First-principles data

Formula; Space group; Case; Theory; Remark; Result; experiment
V8Au; I4/mmm; -2% biaxial strain in the (001) plane; HSE06 hybrid DFT; -; calculated energy band gap 0.00 eV; -
PbZnS2; Pmn21; -; rVV10; doubtful: the gap is so narrow that the bands may be inverted; hole effective mass (harmonic mean over directions) 0.375 m0; -
CuZn2Ga; P4/mmm; -; WC; -; E_form -0.01 eV per atom; -
In2Al2PSb3; Pmm2; -; r2SCAN meta-GGA; -; atomic volume 29.6 Å³ per atom; -
B2 barium telluride; -; (001) in-plane biaxial strain of -1%; vdW-DF-cx; -; atomic volume 36.4 Å³ per atom; unstrained BaTe (Fm-3m): volume = 42.62 Å³/atom (diffraction)
tetragonal MnCs2F2Cl4; I4/mmm; -; WC; -; maximum spin magnetic moment on a single atom 2.749 μ_B; -
trigonal InCaP; P3m1; -; HSE06 hybrid DFT; -; calculated energy band gap 0.86 eV; -
rhombohedral Al3InMg2O8; R-3m; -; DFT (PBEsol); -; "lowest optical phonon frequency at Γ (imaginary shown as negative) 143.7 cm-1; ⟨ε_∞⟩ 3.388; orientation-averaged phonon thermal conductivity at 300 K 21.04 W/m·K; lattice thermal conductivity perpendicular to the c axis at 300 K 18.27 W/m·K; lattice thermal conductivity κ_L along c at 300 K 26.58 W/m·K; isotopically pure lattice thermal conductivity κ_pure at 300 K, averaged over x, y and z 21.21 W/m·K"; -
ZnSiP2; Pna21; -; vdW-DF2; -; calculated smallest direct gap 1.697 eV; ZnSiP2 (I-42d): smallest direct gap = 2.96 eV (300 K, electroreflectance)
monoclinic ZnHg2MgTe3S; Cm; -; r2SCAN meta-GGA; -; atomic volume 30.5 Å³ per atom; -
brannerite-type CuV2O6; C2/m; -; DFT (PBEsol); -; E_form -1.94 eV per atom; -
orthorhombic InSc2Li; Cmcm; -; r2SCAN meta-GGA; -; density of electronic states g(E) within roughly 0.2 eV on either side of the Fermi level 0.862 states/eV per atom; -
orthorhombic GeSi5; Imm2; -; DFT (PBEsol); -; "lowest optical phonon frequency at Γ (imaginary shown as negative) 112.0 cm-1; orientation-averaged phonon thermal conductivity at 300 K 52.41 W/m·K; isotopically pure lattice thermal conductivity κ_pure at 300 K, averaged over x, y and z 57.08 W/m·K"; -
A15 SnZr3; Pm-3n; -; HSE06 hybrid DFT; -; "density of electronic states g(E) within roughly 0.4 eV on either side of the Fermi level 1.057 states/eV per atom; highest phonon frequency at q = 0 for the cell used in the calculation 244.2 cm-1"; -
InAlAsBi; Pmmn; -; DFT (PBEsol); -; "G_VRH 23.46 GPa; isotropic Young's modulus in the Voigt–Reuss–Hill (VRH) scheme 62.46 GPa; ν_H 0.331; aggregate compressional wave velocity V_P 3.545 km s⁻¹; speed of sound (shear waves, polycrystal) 1.781 km s⁻¹; θ_D from elastic constants 206.5 K"; -
rhombohedral Ga4In3P4As3; R3m; -; PET-MAD-S 1.6 (machine-learned potential); without LO-TO splitting; highest phonon wavenumber at q = 0 (without LO–TO splitting) 366 cm-1; -
rhombohedral cadmium metastannate; R3c; -; MACE-MPA-0 (machine-learned potential); -; atomic volume 12.8 Å³ per atom; -
rhombohedral CuRb5Sb2; R-3m; -; GW (G0W0@PBE); -; calculated energy band gap 1.36 eV; -
rhombohedral IrBaBr6; R-3m; -; DFT-LDA; without LO-TO splitting; highest phonon wavenumber at q = 0 (without LO–TO splitting) 243 cm-1; -
tetragonal Al5MoTi2; I4/mmm; -; DFT-LDA; -; E_form -0.32 eV per atom; -
tetragonal Sn4Se5; I4/m; -; DFT (PBEsol); -; "density of electronic states g(E) within roughly 0.2 eV on either side of the Fermi level 0.500 states/eV per atom; G_VRH 17.26 GPa; isotropic Young's modulus in the Voigt–Reuss–Hill (VRH) scheme 46.00 GPa; C11 82.67 GPa; C12 26.64 GPa; C13 24.66 GPa"; -
triclinic AuPbSnI7; P1; -; r2SCAN meta-GGA; -; "highest phonon frequency at q = 0 for the cell used in the calculation 185.9 cm-1; energy relative to the composition-weighted average of Pb2AuI7 and Sn2AuI7 in their P-1 forms -0.434 meV per atom"; -
tetragonal Ti2BaNaO6; P4/mmm; -; SevenNet-0 (machine-learned potential); -; E_form -2.69 eV per atom; -
tetragonal AlAg8; I4/mmm; -; r2SCAN meta-GGA; -; atomic volume 17.0 Å³ per atom; -